Calculated properties

Calculations on VAg$_{3}$NaTe$_{4}$ in P-43m with DFT (LDA) yield a DOS near E$_{F}$ (about ±0.2 eV) of 0.418 states/eV per atom, a spin polarisation of the electronic states near the Fermi level of 99.98 % and a highest spin moment of any atom of 1.166 Bohr magnetons.
As measured, Fe3Ge (Pm-3m) has an ordered moment of 2.2 μB (for Fe, by magnetisation measurements). Calculations on Fe$_{3}$Ge in Pm-3n with SCAN yield a DOS near E$_{F}$ (about ±0.2 eV) of 0.386 states/eV per atom, a spin polarisation of the electronic states near the Fermi level of -29.49 % and a highest spin moment of any atom of 2.720 Bohr magnetons.
With WC+SOC, we obtain for AlPd$_{2}$Ta in P6$_{3}$/mmc a DOS near E$_{F}$ (about ±0.2 eV) of 0.617 states/eV per atom.
With sX-LDA, we obtain for ZrBaPI in R3m (remark: doubtful: the average over energy may be far from the value at the Fermi level itself, and can even change the other way) a DOS near E$_{F}$ (about ±0.2 eV) of 0.329 states/eV per atom.